Cr$_{2}$Mn$_{3}$Al(1 1 0) surface (No. 123), film thickness 4.0 Å by DFT-PBEsol (remark: doubtful) → γ$_{surf}$ 2.73 J/m^2
SrPdInGa3 (Cmcm) by DFT-PBEsol → isotropic aggregate V$_{S}$ 2.162 km s⁻¹, Debye characteristic temperature from elastic data 262.4 K
Pd6CuGa5 (P2/m) by DFT-HSE06 → calculated VBM–CBM gap 0.00 eV
Sc$_{6}$Sb$_{2}$As$_{3}$Te (No. 12), neutral interstitial Sc, 36-atom supercell, referenced to the pure elements by DFT-HSE06 (remark: doubtful: it includes the strain energy of another functional's geometry) → ΔE$_{f}$ 3.53 eV
Mg3Pb3P2TeO14 (P321), F substituting for O (site 3 of 3), 1 in 28 by TASK → calculated width of the largest electronic gap close to E$_{F}$ 2.637 eV, calculated HOMO-LUMO gap 1.059 eV [experiment: undoped Mg3Pb3P2TeO14 (trigonal, P321): band gap = 4.96 eV]
Nb2IrPdSi2 (Pmc21), As substituting for Si (site 1 of 2), 1 in 8 by DFT (LDA) (remark: doubtful: it includes the strain energy of another functional's geometry) → substitution energy E$_{sub}$ 1.13 eV
Zr$_{3}$Ti$_{3}$Sn$_{2}$Si (No. 189), substitutional Mn on the Zr site, site fraction 1/9 by HSE12s → electronic DOS in a window of about ±0.4 eV centered on the Fermi energy 0.368 states/eV per atom, spin polarization near E$_{F}$ 1.78 %, total spin magnetic moment of the cell 3.223 μB, largest local spin magnetic moment μ$_{spin}$ 4.445 μB
Ti$_{2}$Rh (No. 139), substitutional Nb on the Ti site, 10% Nb-doped by optB88-vdW → electronic DOS in a window of about ±0.4 eV centered on the Fermi energy 0.676 states/eV per atom
double perovskite NaCs2SbCl6 (Fm-3m, #225) by r²SCAN+D3(BJ)-ATM → calculated width of the largest electronic gap close to E$_{F}$ 3.383 eV, calculated HOMO-LUMO gap 3.383 eV
InGaS$_{2}$Se (No. 36), two-dimensional structure, thickness of 3 layers by HSE06+D3 (remark: doubtful: the cell may not be fully relaxed) → distance between the outermost atomic planes 27.06 Å, average interlayer spacing 9.843 Å
SrPdF$_{6}$ (No. 148), neutral H in an interstitial position, 32 atoms per supercell by r²SCAN+D3(BJ)-ATM → total spin magnetic moment of the cell 1 μB, largest local spin magnetic moment μ$_{spin}$ 0.652 μB
Hf$_{2}$Pd$_{3}$In(10$\bar{1}$0) surface (No. 164), film thickness 4.0 Å by DFT-HSE06 → electronic DOS in a window of about ±0.2 eV centered on the Fermi energy 0.416 states/eV per atom
Zr$_{2}$AlFe$_{7}$Au$_{2}$ (No. 6), far configuration by HISS (remark: doubtful: it includes the strain energy of another functional's geometry) → pair binding energy (negative = bound) 0.572 eV
MgHg$_{4}$STe$_{2}$Se$_{2}$ (No. 6) by PET-MAD-S 1.6 (machine-learned potential) → isotropic aggregate V$_{S}$ 1.366 km s⁻¹, Debye characteristic temperature from elastic data 146.3 K
Co$_{5}$InAl$_{4}$(1 0 1) surface (No. 123), film thickness 5.6 Å by DFT-r2SCAN → magnetic moment 0.52 Bohr magnetons per atom
Bi$_{2}$SO$_{6}$ (No. 15), substitutional Te on the S site, site fraction 1/4 by DFT-r2SCAN → unit-cell parameter a 14.27 Å, cell parameter along the b axis 4.375 Å, unit-cell edge length c 8.239 Å, doped-site bond distance d$_{avg}$, averaged over the 4 nearest neighbours 1.814 Å, ΔV$_{atom}$/V$_{atom}$ 4.681 %
H6MnNa2 (Fm-3m, no. 225) by DFT-PBEsol → CBM effective mass 1.60 mₑ
Sc$_{5}$RhGa$_{4}$(1 1 0) surface (No. 123), film thickness 9.3 Å by PET-OMat-S (machine-learned potential) → γ$_{surf}$ 1.16 J/m^2
Y5Ir2 (C2/c) by DFT-r2SCAN → separation of the closest pair of atoms 2.738 Å
Pb3S2Se (P4/mmm), Sb substituting for Pb (next to 5 S and 1 Se), 1 in 12 by DFT-HSE06 → calculated width of the largest electronic gap close to E$_{F}$ 0.459 eV, calculated HOMO-LUMO gap 0.000 eV
Sr2RuRhGe2 (P-4m2) by DFT-PBEsol → electronic DOS in a window of about ±0.4 eV centered on the Fermi energy 0.542 states/eV per atom
MgMn$_{2}$Cl$_{6}$ (No. 12), two-dimensional structure, thickness of 2 layers by HISS (remark: not the ground state) → largest local spin magnetic moment μ$_{spin}$ 4.643 μB
Cd3BeS2Te2 (Pm) by DFT-HSE06 → calculated VBM–CBM gap 1.27 eV
TaFePt2 (I4/mmm), (100) surface, 5.7 Å film by DFT-HSE06 → calculated VBM–CBM gap 0.00 eV
NiAu2In (P4/mmm) by optPBE-vdW → electronic DOS in a window of about ±0.4 eV centered on the Fermi energy 0.468 states/eV per atom
ScTi$_{2}$Fe$_{3}$ (No. 123) by DFT-PBEsol → elastic constant C$_{33}$ 332.8 GPa, elastic constant C$_{44}$ 65.05 GPa, Poisson's ratio (Voigt–Reuss–Hill average) 0.294, longitudinal sound speed in the polycrystalline material 6.651 km s⁻¹, isotropic aggregate V$_{S}$ 3.594 km s⁻¹, Debye characteristic temperature from elastic data 507.4 K
CsAsF$_{4}$ (cesium tetrafluoroarsenite) (No. 5) by PBEsol+D3(BJ) → atomic volume 19.7 Å^3/atom [experiment: CsAsF4 (P21): volume = 21.10 Å³/atom (diffraction)]
Na$_{2}$SiTeO$_{6}$ (No. 146), substitutional Ta on the Te site, site fraction 1/4 by DFT-PBEsol → total spin magnetic moment of the cell 1 μB, largest local spin magnetic moment μ$_{spin}$ 0.114 μB
Ir$_{5}$RhAl$_{6}$ (No. 65) by DFT-PBEsol → atomic volume 13.3 Å^3/atom
CoPtNi$_{2}$Al$_{4}$(1 1 0) surface (No. 99), film thickness 8.1 Å by DFT-r2SCAN → average nearest-neighbor distance 2.448 Å, distance between the top and bottom atomic planes of the slab 6.411 Å, separation of the closest pair of atoms 2.360 Å
CsRhSe$_{2}$ (No. 166) by DFT-PBEsol (remark: doubtful) → direction-averaged hole mass m$_{h}$ (harmonic mean) 0.850 mₑ
YbGa (Pm-3m) by DFT-PBEsol (remark: without LO-TO splitting) → maximum zone-center phonon frequency (no LO-TO splitting) 136 cm⁻¹